First-principles data

compound	space group	case	functional	remark	result	experiment
TaMo<sub>2</sub>Te<sub>6</sub>	C2/m, No. 12	-	r2SCAN	-	D(E) averaged from about 0.2 eV below to about 0.2 eV above E<sub>F</sub> 0.303 states/eV per atom	-
SnGeBi4Se8	R3m	-	LDA	-	computed band gap 0.32 eV	-
SrAuGe2	Cmcm	-	PET-MAD-S 1.6 (machine-learned potential)	-	bulk modulus B<sub>0</sub> 67 GPa	-
Al<sub>2</sub>GaP<sub>2</sub>As	I4mm, No. 107	biaxial ε<sub>∥</sub> = +0.5%, (110) plane	PBEsol	-	D(E) averaged from about 0.2 eV below to about 0.2 eV above E<sub>F</sub> 0.428 states/eV per atom; energy relative to the unstrained structure 0.526 meV atom⁻¹; average in-plane stress (tensile positive) 1.060 GPa	-
ScPt<sub>6</sub>Ag	P4/mmm, No. 123	biaxial ε<sub>∥</sub> = +0.8%, (001) plane	r2SCAN	-	D(E) averaged from about 0.2 eV below to about 0.2 eV above E<sub>F</sub> 0.922 states/eV per atom; energy relative to the unstrained structure 1.652 meV atom⁻¹; average in-plane stress (tensile positive) 2.055 GPa	-
TiO2	P63/mmc	-	GFN1-xTB (tight binding)	-	atomic volume 21.2 Å^3/atom	TiO2 (P42/mnm): volume 10.39 Å³/atom (300 K, diffraction)
Cd<sub>3</sub>In<sub>2</sub>Al	Cmmm, No. 65	-	r2SCAN	-	lattice constant a 5.238 Å; b 17.55 Å; lattice parameter c 3.045 Å; volumetric mass density 7.049 g cm⁻³; ⟨d<sub>NN</sub>⟩ 2.957 Å; smallest first-neighbour distance of indium 3.045 Å	-
InGa2TeSe2	-	sheet, +3% uniaxial strain in its plane, at right angles to a shortest lattice vector, other dimensions held	LDA	doubtful	ionization energy 5.31 eV	-
Mn<sub>3</sub>B<sub>4</sub>	Immm, No. 71	biaxial ε<sub>∥</sub> = +2%, (010) plane	PBEsol	-	net spin moment 0.72 Bohr magnetons per atom	-
Xe	Fm-3m, No. 225	at 8 gigapascals	HSE06+D3	-	lattice constant a 5.296 Å; volumetric mass density 5.871 g cm⁻³; ⟨d<sub>NN</sub>⟩ 3.745 Å; smallest first-neighbour distance of xenon 3.745 Å; maximum first-shell Xe–neighbour separation r<sub>max</sub> 3.745 Å; ΔV/V<sub>0</sub> -48.69 %	Xe (fcc, Fm-3m) at ambient pressure: density 3.784 g/cm³ (4 K); Xe (solid, Fm-3m) at ambient pressure: a = 6.25 Å (88 K)
BaLi<sub>4</sub>P<sub>2</sub>	Cmmm, No. 65	-	rev-vdW-DF2	-	E<sub>f</sub> -0.69 eV atom⁻¹	-
Hf<sub>5</sub>TaGeC<sub>3</sub>	P3m1, No. 156	-	HSE06	-	D(E) averaged from about 0.2 eV below to about 0.2 eV above E<sub>F</sub> 0.266 states/eV per atom	-
GaBN<sub>2</sub>	P3m1, No. 156	-	G0W0+BSE	-	refractive index at 589 nm including excitonic effects 2.344	-
Ti	R-3m, No. 166	-	r2SCAN	-	atomic volume 17.4 Å^3/atom	Ti (P63/mmc): volume 17.66 Å³/atom (diffraction)
BaYCu<sub>2</sub>Sn<sub>2</sub>	P-3m1, No. 164	-	PET-MAD-S 1.6 (machine-learned potential)	-	bulk modulus B<sub>0</sub> 54 GPa	-
K<sub>4</sub>CdZnSn<sub>2</sub>	C2/m, No. 12	C2/m-type order, 33% pairs of dissimilar atoms	PET-OMAD-S (machine-learned potential)	-	configurational energy relative to the ordered C2/m structure containing 100% unlike pairs 0.153 meV atom⁻¹	-
CsSrP	P4/nmm, No. 129	-	PBEsol	-	θ<sub>D</sub> from elastic constants 153.6 K	-
C3H9ISn	P21/m	at 4.5 GPa	PBEsol+D3	doubtful: the cells may differ in a second way, such as a distortion that only some of them made, so their differences needn't come from the stated change	computed band gap 2.95 eV	-
Bi<sub>2</sub>SSe<sub>2</sub>	C2/m, No. 12	at 0.5 gigapascals	rev-vdW-DF2	-	atomic volume 28.4 Å^3/atom	-
Mg4Sn2STe5	P3m1	-	optB88-vdW	doubtful: it includes the strain energy of another functional's geometry	E<sub>f</sub> -0.75 eV atom⁻¹	-
TiWAs<sub>2</sub>	Pmc2<sub>1</sub>, No. 26	-	PBEsol+DMFT	-	maximum PM-phase persistent d-shell moment 0.073 μB; max. instantaneous d moment 1.608 μB; quasiparticle mass renormalization 1.072	-
Mg<sub>4</sub>HgTe<sub>5</sub>	R-3m, No. 166	at 2 gigapascals	r2SCAN	-	ΔV/V<sub>0</sub> -3.581 %	-
Pd<sub>5</sub>NiGe<sub>4</sub>	Pm, No. 6	-	PBEsol	-	average distance from the Pd site to its 11 nearest neighbors 2.793 Å	-
NbWMo<sub>2</sub>	Fm-3m, No. 225	using the NbWCr<sub>2</sub> cell parameters	HSE06	doubtful	mean Fermi velocity ⟨v<sub>F</sub>⟩ 9.404 10⁵ m/s	-
Hf2S	P63/mmc	-1.6% uniaxial strain along [1-100]	AM05	-	computed band gap 0.00 eV	-
AuIF<sub>6</sub>	Immm, No. 71	-	LDA (VWN)	-	computed smallest direct gap 1.525 eV	-
Cd<sub>2</sub>Al<sub>2</sub>SiGeO<sub>8</sub>F<sub>2</sub>	C2, No. 5	-	MS1	-	E<sub>f</sub> -2.44 eV atom⁻¹	-
hcp Ta	-	-	r2SCAN	-	D(E) averaged from about 0.2 eV below to about 0.2 eV above E<sub>F</sub> 1.228 states/eV per atom; mean Fermi velocity ⟨v<sub>F</sub>⟩ 5.062 10⁵ m/s	-
MnNi<sub>2</sub>As	P4/mmm, No. 123	biaxial ε<sub>∥</sub> = -0.8%, (001) plane	r2SCAN	doubtful	energy relative to the unstrained structure 0.809 meV atom⁻¹; average in-plane stress (tensile positive) -1.470 GPa	-
Ba<sub>2</sub>CaRuS<sub>6</sub>	I4/m, No. 87	-	PBEsol+DMFT	-	maximum PM-phase persistent d-shell moment 0.070 μB; max. instantaneous d moment 1.223 μB	-
YMnFeSi<sub>2</sub>	F222, No. 22	-	PBEsol	-	lattice constant a 5.427 Å; b 10.01 Å; lattice parameter c 16.38 Å; volumetric mass density 5.733 g cm⁻³; ⟨d<sub>NN</sub>⟩ 2.425 Å; smallest first-neighbour distance of iron 2.281 Å	-
Mg5ZnS4TeSe	Pm	-	PET-MAD-S 1.6 (machine-learned potential)	-	wavenumber of the lowest-lying optical phonon at the Brillouin zone centre (negative if imaginary) 49.68 cm^-1	-